Calculated properties

revPBE0 run on Sn3Pb2SeTe4 [C2/m] finished: computed bandgap energy = 1.04 eV
PET-MAD-S 1.6 (machine-learned potential) run on Ru₅NbSi₄ [P4/mmm] (remark: without LO-TO splitting) finished: ω_max(Γ) = 429 cm^-1
PET-OMat-S (machine-learned potential) run on V2IrC [R3m], +1% uniaxial strain along [11-20] (remark: without LO-TO splitting) finished: ω_max(Γ) = 728 cm^-1
EAM (force field) run on Cu3Au-type Pt₃Zr, +1.5% equibiaxial strain in (001), other strain components zero finished: strain energy per atom = 6.434 meV per atom, mean in-plane stress (negative in compression) = 3.789 GPa
r²SCAN+rVV10 run on Sc4As3S [Cmmm] finished: computed bandgap energy = 0.00 eV
DFT (LDA) run on GaIn₃P₃As [Amm2], +3% equibiaxial strain in (001), other strain components zero (remark: doubtful: the gap is so narrow that the bands may be crossed or inverted) finished: computed bandgap energy = 0.04 eV
GLLB-SC run on ZnCdSe₂ [R3m], under biaxial strain of +2% in the (0001) plane finished: computed bandgap energy = 1.52 eV [experiment: unstrained ZnCdSe2 (alloy, F-43m): band gap 2.1 eV (experimental value quoted from Adachi's 2009 compilation)]
MN15-L run on Mo₉W₂Nb [Immm] finished: electronic density of states near the Fermi level (within about 0.4 eV) = 0.579 states/eV per atom
vdW-DF-cx run on Mg2HgZn5Se8 [P3m1], +3% uniaxial strain along [11-20], other dimensions held finished: computed direct band gap = 0.613 eV
AM05 run on CoNbSi [F4̄3m] finished: K0 = 209 GPa
DFT-r2SCAN run on ZrSiC₂ [Cm] finished: mean Zr-site bond distance (CN = 4) = 2.238 angstrom
evGW0@PBEsol run on LiNCO [Cmcm] finished: computed bandgap energy = 7.76 eV
DD-RSH-CAM run on spinel cadmium indate [Fd3̄m] finished: computed direct band gap = 3.772 eV
DFT-r2SCAN run on Zr₃HfGe₄ [Cm] finished: electronic density of states near the Fermi level (within about 0.4 eV) = 0.359 states/eV per atom, maximum zone-centre phonon frequency ω_max of the modelled cell = 260.1 cm^-1, mixing enthalpy with respect to Cmcm ZrGe and Cmcm HfGe = 0.732 meV per atom
PET-OMAD-S (machine-learned potential) run on Cd5OTe4 [I-4m2] finished: Hill-averaged shear modulus GH = 10.04 GPa, modulus of elasticity (Hill average) = 28.16 GPa, elastic tensor component C11 = 72.58 GPa, elastic tensor component C12 = 38.08 GPa, elastic tensor component C13 = 40.57 GPa, elastic tensor component C33 = 53.59 GPa
OFR2 run on AgTe2 [C2/c] (remark: doubtful: it includes the strain energy of another functional's geometry) finished: ΔHf = -0.02 eV/atom
DFT-r2SCAN run on MgCa₅S₆ [C2/m] finished: lowest optical-branch frequency at the BZ center (negative for an imaginary mode) = 147.4 cm^-1, mean clamped-ion dielectric constant = 4.664, n∞ (orientational average) = 2.160
DFT (LDA) run on MgZr2Zn [P4/mmm] finished: ΔHf = -0.09 eV/atom
B1WC run on Bi₂Mg₂NaRb [P4mm] finished: computed bandgap energy = 0.86 eV
DFT (LDA) run on Y₂H₂TeSe₃ [Pm] (remark: doubtful: it includes the strain energy of another functional's geometry) finished: mixing enthalpy with respect to P21/m YHSe₂ and P21/m YHTe₂ = 22.54 meV per atom
vdW-DF3-opt1 run on rubidium hydrosulfide [P2₁/m] finished: atomic volume = 24.7 A^3/atom
PET-OMAD-S (machine-learned potential) run on PdPtHf₄ [P4/mmm] finished: lowest optical-branch frequency at the BZ center (negative for an imaginary mode) = 62.00 cm^-1
DFT-HSE06 run on CdAg₂SiSe₃Te [Cm] finished: cell length a = 8.509 angstrom, length of lattice vector b = 8.344 angstrom, c-axis length = 7.431 angstrom, calculated density = 5.481 g/cm3, ⟨dNN⟩ = 2.461 angstrom, ∠(a, c) of the conventional cell = 124.1 deg
EV93 run on Mg₄SSe₂Te [P4̄m2], +1.6% [110] uniaxial strain, lateral dimensions fixed finished: computed direct band gap = 2.836 eV
DFT (LDA) run on LiHfIrSi [F-43m] finished: lowest optical-branch frequency at the BZ center (negative for an imaginary mode) = 180.7 cm^-1, mean clamped-ion dielectric constant = 15.64, n∞ (orientational average) = 3.955, birefringence n∥ − n⊥ relative to the optic axis = 0.000
DFT-r2SCAN run on monoclinic hafnium oxide [P2₁/c] finished: θD^el = 477.5 K [experiment: Debye temperature 484 K (polycrystal, from elastic constants, from sonic-resonance elastic moduli)]
GW (G₀W₀@HSE06) run on AgNaF₆ [R3̄], +2% [11̄00] uniaxial strain, lateral dimensions fixed finished: computed direct band gap = 6.124 eV
HISS run on L12 Ir₃Ta, under 8 GPa finished: lowest optical-branch frequency at the BZ center (negative for an imaginary mode) = 142.7 cm^-1
LAK run on ZrHf₃C₂N₂ [Cmmm] finished: electronic density of states near the Fermi level (within about 0.2 eV) = 0.214 states/eV per atom
DFT-PBEsol run on Y2AsN [P4/mmm], at 5 GPa finished: atomic volume = 18.5 A^3/atom
r²SCAN+D3(BJ) run on InSb₃STe₅ [Cm] (remark: doubtful) finished: mh* (harmonic average over directions) = 0.366 m_0
DD-RSH-CAM run on SrBa₂Li₃P₃ [R32] finished: computed bandgap energy = 1.55 eV